* delafossite CuInO2 [R-3m], at 6 GPa: HSEsol calculated smallest direct gap 2.824 eV
* alpha-CsCl, at 1.5 GPa: LDA calculated smallest direct gap 5.005 eV [observed: CsCl (Pm-3m) at ambient pressure: band gap = 8.3 eV]
* cubic InP [F-43m], +1.5% [001] uniaxial strain: LDA calculated smallest direct gap 0.537 eV [observed: unstrained InP (F-43m): band gap = 1.34 eV (298 K)]
* MgCd2Te3 [P3m1]: r2SCAN calculated smallest direct gap 1.661 eV
* Al3NP2 [P3m1], biaxial ε_∥ = +0.8%, (11-20) plane: HSE06 calculated smallest direct gap 0.791 eV
* ordered Ge0.75Si0.25 [P-4m2], [001] axis strained by +4.5%, remaining dimensions unchanged: GFN1-xTB (tight binding) (remark: doubtful: the gap is so narrow that the bands may be crossed or inverted) calculated smallest direct gap 0.191 eV
* zinc-blende ZnSe, -1% [001] uniaxial strain: WC calculated smallest direct gap 1.166 eV [observed: unstrained ZnSe (F-43m): band gap = 2.67 eV (300 K, direct)]
* rock-salt NaF [Fm-3m], +2% uniaxial strain along [111]: GW (G0W0 from PBE) calculated smallest direct gap 10.47 eV [observed: unstrained NaF (Fm-3m): band gap = 11.5 eV (approximate)]